First-principles data

When a neutral gallium vacancy defect (site 6 of 6) in a sheet of Ga$_3$Te$_2$Se (36-atom cell, chemical potentials of the pure elements) is calculated with r2SCAN (remark: doubtful: it includes the strain energy of another functional's geometry), the formation energy E$_f$ is 2.93 eV.
We ran r2SCAN on strontium at the barium position in BaScGeH (P$\bar{6}$m2, hexagonal) (substitution level 1/8) and found that its a is 4.703 angstrom, its unit cell dimension c is 4.739 angstrom, its mean dopant–neighbour distance over the 3 closest atoms is 2.634 angstrom and its ΔV/V (per-atom volumes) is -1.075 %.
We ran LAK on a MgHg$_2$S$_3$(11$\bar{2}$0) slab (P3m1, trigonal) (8.2 Å thick film) and found that its electron affinity χ is 4.37 eV.
We ran PBE+D3(BJ) on an indium mononitride(110) slab (F$\bar{4}$3m, cubic) (14.3 Å thick film) and found that its VBM depth below vacuum is 5.16 eV.
When a SrCuZnGe$_2$(100) slab (I$\bar{4}$m2, tetragonal) (8.5 Å thick film) is calculated with PBEsol, the calculated band gap is 0.00 eV.
We ran PBEsol on a RuCuAl$_4$(100) slab (I422, tetragonal) (5.9 Å thick film) and found that its mean distance to the closest neighbouring atom is 2.485 angstrom, its distance between the top and bottom atomic planes of the slab is 4.637 angstrom and its shortest interatomic distance d$_{min}$ is 2.467 angstrom.
We ran PET-OMat-S (machine-learned potential) on As substituting for Si (5-fold site) in LaIrSi3 (I4mm) (1 in 15) and found that its ΔE$_{sub}$ is -0.07 eV.
When a niobium diarsenide(100) slab (C2/m, monoclinic) (16.3 Å thick film) is calculated with PBEsol, the surface energy per unit area is 1.66 J/m^2.
We ran MACE-MPA-0 (machine-learned potential) on ordered ZnS$_{0.5}$Te$_{0.5}$ (R3m, rhombohedral) and found that its E$_f$ is -0.59 eV per atom.
We ran vdW-DF on the (11-20) surface of AlCu (R-3m) (8.3 Å film) and found that its surface energy per unit area is 1.06 J/m^2.
When a tetragonal lanthanum oxide chloride(100) slab (10.2 Å thick film) is calculated with PBEsol, the mean distance to the closest neighbouring atom is 2.552 angstrom, the distance between the top and bottom atomic planes of the slab is 8.156 angstrom and the shortest interatomic distance d$_{min}$ is 2.250 angstrom.
We ran LDA on nitrogen at the oxygen position (site 1 of 2) in ordered In$_{0.5}$Ga$_{0.5}$AlO$_3$ (R3, rhombohedral) (doped with 16.7% nitrogen) and found that its total magnetization of the cell is 1 Bohr magnetons and its maximum atom-resolved spin moment is 0.525 Bohr magnetons.
When an Al$_2$CS(11$\bar{2}$0) slab (R3m, rhombohedral) (13.8 Å thick film) is calculated with r2SCAN+D3(BJ), the electron affinity χ is 3.71 eV.
We ran r2SCAN on bromine at the selenium position (site 7 of 7) in ordered NbWS$_{0.5}$Se$_{3.5}$ (Pm, monoclinic) (substitution level 1/14) and found that its average DOS within approximately ±0.4 eV of the Fermi level is 0.268 states/eV per atom.
We ran PBE on the (100) surface of Ni2GeSi (Pmn21) (5.1 Å film) and found that its average DOS within approximately ±0.2 eV of the Fermi level is 0.441 states/eV per atom.
We ran PBEsol on a sodium metaantimonite(001) slab (C2/c, monoclinic) (8.7 Å thick film) and found that its VBM depth below vacuum is 4.65 eV.
We ran PBEsol on In substituting for Ge in a sheet of GeSe2 (1 in 12) (remark: doubtful) and found that its total magnetization of the cell is 0.453 Bohr magnetons and its maximum atom-resolved spin moment is 0.017 Bohr magnetons.
When a silver chromium disulfide(11$\bar{2}$0) slab (R3m, rhombohedral) (5.2 Å thick film) is calculated with PBEsol, the surface energy per unit area is 0.77 J/m^2.
When a Ru$_3$Ga$_4$(001) slab (C2/m, monoclinic) (4.8 Å thick film) is calculated with PBE, the work function is 4.22 eV.
When N substituting for C in 2H-SiC (P63mc) (1 in 18) is calculated with HSE06 (remark: doubtful), the total magnetization of the cell is 0.499 Bohr magnetons and the maximum atom-resolved spin moment is 0.013 Bohr magnetons.
We ran PBEsol on a BC8 elemental tin(110) slab (H-terminated 5.6 Å slab) and found that its electron affinity χ is 3.82 eV.
When SSb2SeTe(010) (P2_1/m, #11) (8.1-Å-thick slab) is calculated with r2SCAN (remark: doubtful: it includes the strain energy of another functional's geometry), the surface energy per unit area is 0.12 J/m^2.
We ran PBEsol on the (010) surface of Pb2O3 (Cmcm) (11.1 Å film) and found that its electron affinity χ is 4.07 eV.
When neutral nitrogen in an interstitial position in Na$_5$NiSO$_2$ (P4/mmm, tetragonal) (supercell size: 36 atoms) is calculated with PBEsol, the maximum host-atom displacement is 0.959 angstrom.
We ran PBE on a (010) film of Ga2AlP3 (about 12 Å thick ({110} on the underlying cubic axes)) and found that its VBM depth below vacuum is 5.50 eV.
We ran PBE+D3(BJ) on aluminum at the silicon position in willemite-II trisilicon tetranitride (I$\bar{4}$3d, cubic) (substitution level 1/12) (remark: doubtful: it includes the strain energy of another functional's geometry) and found that its ΔE$_{sub}$ is 0.99 eV.
We ran EAM (force field) on Fe$_3$Co (Pmma, orthorhombic) and found that its polycrystalline shear modulus in the Voigt-Reuss-Hill approximation is 74.36 GPa and its polycrystalline Young's modulus (Hill) is 195.9 GPa.
We ran PBEsol on indium at the silicon position (next to 1 Hf, 2 Si, 4 Ti and 2 Zr) in ordered Hf$_{0.25}$Zr$_{0.25}$Ti$_{0.5}$Si (P$\bar{1}$, triclinic) (substitution level 1/16) and found that its ΔE$_{sub}$ is 1.98 eV.
We ran MACE-MPA-0+D3(BJ) (machine-learned potential) on ordered NaCl$_{0.6}$Br$_{0.4}$ (C2/m, monoclinic) and found that its E$_f$ is -1.95 eV per atom.
When rock-salt CaO (Fm-3m) is calculated with LDA, the E$_f$ is -3.32 eV per atom. As measured, it has a formation enthalpy of -635 kJ/mol (298 K, Kubaschewski thermochemical tables).
We ran LDA on bismuth at the manganese position in manganous sulfide (I$\bar{4}$m2, tetragonal) (substitution level 1/16) and found that its total magnetization of the cell is 4.003 Bohr magnetons and its maximum atom-resolved spin moment is 4.059 Bohr magnetons.
When chlorine at the sulfur position (next to 1 Mo and 2 W) in TaWMo$_2$S$_8$ (Pmm2, orthorhombic) (substitution level 1/16) is calculated with LDA, the average DOS within approximately ±0.4 eV of the Fermi level is 0.302 states/eV per atom.